Simulation summary

Crystal, Symmetry, System, Theory, Atomic volume [Å³ per atom], observed
Zn4Si3GeO12, P-1, at 5 GPa, PET-OMAD-S (machine-learned potential), 8.4, -
C6H12O6Re2S2, "P-1, No. 2", at p = 4 GPa, DFT-LDA, 8.9, "C6H12O6Re2S2 (P-1) at ambient pressure: volume = 11.32 Å³/atom (173 K, diffraction)"
V2NbP, "Cmcm, No. 63", ε_biax = -1% in the (001) plane, DFT (r2SCAN), 13.8, -
PdFr2F5, "P4/mmm, No. 123", ε_biax = +1% in the (001) plane, DFT (r2SCAN), 23.6, -